Cohesive energy, by material and method

ThB4 (P4/mbm): experiment: 6.38 eV per atom (tetragonal, atomization energy from thermochemical data at 298 K) | calculated: DFT (r2SCAN) 6.79 eV/atom; r²SCAN+rVV10 6.98 eV/atom; DFT (PBE) 6.88 eV/atom
NaCl-type BaO: experiment: 235 kcal/mol, or 5.1 eV per atom (six-coordinate structure); 233.3 kcal/mol, or 5.058 eV per atom (experimental atomization energy per formula unit); 5.09 eV per atom; 5.04 eV per atom (with the zero-point motion left in, extrapolated to 0 K, from enthalpies of formation and atomisation) | calculated: diffusion Monte Carlo, on the r²SCAN structure 5.04 eV/atom; DFT (PBE) 5.02 eV/atom; DFT (r2SCAN) 5.2 eV/atom
ZnBr2 (R-3m): experiment: 162.6 kcal/mol, or 2.35 eV per atom (CdCl2 type) | calculated: r²SCAN+rVV10 2.52 eV/atom
Na2SO3 (P-3): experiment: 2364 kJ/mol, or 4.0835 eV per atom (enthalpy of atomisation at 298 K) | calculated: RPA, on the r²SCAN structure 3.86 eV/atom; r²SCAN+rVV10 4.17 eV/atom; DFT (r2SCAN) 4.08 eV/atom
CdI2-type VI2: experiment: 3.4 eV per atom (heats of formation) | calculated: DFT (r2SCAN) 3.26 eV/atom; r²SCAN+rVV10 3.47 eV/atom
β-MnO2 (P42/mnm): experiment: 4.4716 eV per atom (tetragonal, 0 K) | calculated: r²SCAN+rVV10 5.13 eV/atom; DFT (r2SCAN) 4.98 eV/atom; DFT (PBE) 5.06 eV/atom
γ-WO3: experiment: 2439.8 kJ/mol, or 6.3217 eV per atom (enthalpy of atomisation at 298.15 K) | calculated: diffusion Monte Carlo, on the r²SCAN structure 6.18 eV/atom; r²SCAN+rVV10 6.57 eV/atom; DFT (r2SCAN) 6.44 eV/atom
Bi2O3 (P21/c): experiment: 3.61 eV per atom (heats of formation) | calculated: DFT (r2SCAN) 3.84 eV/atom